Simulation summary

Formula	Symmetry	System	Method	Remark	Result	experiment
GeP3(10-11) surface	R-3m	10.3 Å film	PBE	-	density of states N(E) averaged over approximately E_F ± 0.2 eV 0.261 states/eV per atom	-
InGaAs2	P1	neutral H interstitial, 24-atom cell, from the pure elements	MACE-MPA-0 (machine-learned potential)	-	formation energy 1.09 eV	-
Sc2Al(10-10) surface	P6_3/mmc	16.8 Å film	PBEsol	-	work function Φ 3.70 eV	-
ZB InP(110) surface	-	8.4 Å film	PBEsol	-	surface energy 0.69 J/m2	surface energy = 0.86 J/m² (single crystal, (110) face, indentation bend fracture)
CaTi4P6O24	R-3	neutral Ti vacancy (site 1 of 2), 35-atom cell	r2SCAN	-	total magnetization of the cell 4 μ_B; maximum spin magnetic moment on a single atom 0.555 μ_B	-
VNbAs2Br2	Cm	-	PBE+D3(BJ)	-	unit cell dimension a 12.75 Å; unit-cell parameter b 3.378 Å; lattice parameter c 5.838 Å; mass density 6.056 g/cc; average distance from each atom to its closest neighbor 2.527 Å; conventional-cell β 98.42 °	-
ordered Ge1.5Si1.5N4	Cc	neutral Si antisite on the Ge site (site 1 of 3), 28-atom cell	PBE	-	average outward displacement of the defect's nearest neighbors -0.085 Å; largest displacement of a host atom 0.105 Å	-
GeCr2SiTe6	R3	freestanding sheet, 1 layer	LDA	-	cleavage energy E_cl 0.20 J/m2	-
MgZnSSe	P3m1	(11-20) surface, 4.0 Å film	PBE	-	surface energy 0.28 J/m2	-
TaMoS3Se	P3m1	I-for-S substitution (site 1 of 3), 1 in 12	r²SCAN+D3(BJ)	-	substitutional energy 0.52 eV	-
TiAlC2	R-3m	-	PBE	-	unit cell dimension a 3.076 Å; lattice parameter c 14.67 Å	-
TiNiGe(001) surface	Pnma	7.1 Å film	vdW-DF-C09	doubtful: it includes the strain energy of another functional's geometry	surface energy 2.84 J/m2	-
ordered Cd0.5Mg0.5Te(11-20) surface	P3m1	4.6 Å film	HSE06@PBE	-	ionization potential 6.28 eV	-
CeAsS	P4/nmm	-	r2SCAN	-	net spin moment 0.23 μ_B/atom	-
TiH2	-	slab cut parallel to the (111) plane, about 8 Å thick, with I for the outermost H	optB86b-vdW	-	work function Φ 3.05 eV	-
MgSnN2	R3m	-	HSE06	-	calculated min. direct gap 0.704 eV	MgSnN2 (alloy, Fm-3m): band gap = 2.3 eV
Nb2Se8I	I422	-	MACE-MPA-0 (machine-learned potential)	-	volume per atom 28.6 Å3/atom	-
LiAgTa2Te6(010) surface	C2/m	5.5 Å film	PBEsol	-	average distance from each atom to its closest neighbor 2.699 Å; vertical distance between the film's topmost and bottommost nuclei 4.502 Å; shortest nearest-neighbor distance 2.547 Å	-
KLuS2	R-3m	-	PET-OMAD-S (machine-learned potential)	-	formation enthalpy -1.75 eV/atom	-
Sn2CuAu	P-3m1	-	LDA	-	density of states N(E) averaged over approximately E_F ± 0.4 eV 0.381 states/eV per atom	-
ordered Si0.25Ge0.75O2	C2	-	MACE-MPA-0+D3(BJ) (machine-learned potential)	-	volume per atom 14.7 Å3/atom	-
ScZn2Te3H	P-6m2	-	r2SCAN	-	density of states N(E) averaged over approximately E_F ± 0.2 eV 0.106 states/eV per atom	-
FeB-type LaSi	Pnma	(001) surface, 8.9 Å film	PBE+D3	-	surface energy 1.37 J/m2	-
Ag6BiSbSe6	R3	-	PBE	-	formation enthalpy -0.15 eV/atom	-